Within MGGAC, BPS₄ (boron thiophosphate) (I222) is found to have a theoretical smallest direct gap of 2.999 eV. Experimentally, BPS4 (alloy, Ibam) has a band gap of 3.3 eV (UV-vis-NIR spectroscopy). Within rVV10, Sn2ZrSe6 (R-3) (-3.6% biaxial strain in the (0001) plane) (remark: doubtful: the gap is so narrow that the bands may be crossed or inverted) is found to have a theoretical smallest direct gap of 0.280 eV. GeTiO₄ (Cc) ((100) in-plane biaxial strain of -1%) was studied in GW (G₀W₀@r2SCAN), where its theoretical smallest direct gap equals 7.115 eV. MgGa2SnN4 (Pmm2) was studied in HSE06, where its theoretical smallest direct gap equals 1.709 eV. CaMgTl₂BrCl₅ (P1) (3 GPa) was studied in DD-r2SCANH, where its theoretical smallest direct gap equals 5.492 eV. Within SCAN+rVV10, InGaO3 (R3c) (-0.75% biaxial strain in the (0001) plane) is found to have a theoretical smallest direct gap of 2.451 eV. When unstrained InGaO3 (β-Ga2O3 type, C2/m) is measured, the band gap is 3.3 eV (approximate). Within HSE06, InGa₄Al₂Sb₇ (R3m) is found to have a theoretical smallest direct gap of 0.738 eV. Within HSE06, Ba₄PCl₅ (Immm) is found to have a theoretical smallest direct gap of 2.430 eV and a hole mass (harmonic mean over directions) of 2.651 m_e. Hg3ZnSeTe3 (Cm) was studied in HSEsol, where its theoretical smallest direct gap equals 0.159 eV. Within PBEsol+D3, Ag₃SO₄F (P-43m) is found to have a theoretical smallest direct gap of 1.667 eV. Within LDA, Mg₂CdHgZnTe₅ (Cm) is found to have a theoretical smallest direct gap of 0.975 eV. Within evGW0@r2SCAN, scheelite-type scandium vanadate ((001) in-plane biaxial strain of +1.5%) is found to have a theoretical smallest direct gap of 4.527 eV. Experimentally, unstrained ScVO4 (I41/amd) has an optical gap of 3.49 eV (77 K, lowest band of the luminescence excitation spectrum). SiC (silicon carbide) (I2₁2₁2₁) (10 GPa) was studied in mBJ (remark: doubtful: the gap is so narrow that the bands may be crossed or inverted), where its theoretical smallest direct gap equals 0.041 eV. As measured, SiC (cubic, F-43m) at ambient pressure has a smallest direct gap of 6.0 eV (300 K). YNaSTe (R3m) was studied in N12-SX, where its theoretical smallest direct gap equals 2.869 eV. PbF₄ (lead tetrafluoride) (I4/mmm) ((001) in-plane biaxial strain of +0.5%) was studied in LDA, where its theoretical smallest direct gap equals 1.904 eV. Pb3MgSe2Te2 (R3m) (on the lattice of Pb3CdSe2Te2) was studied in r²SCAN, where its theoretical smallest direct gap equals 1.021 eV.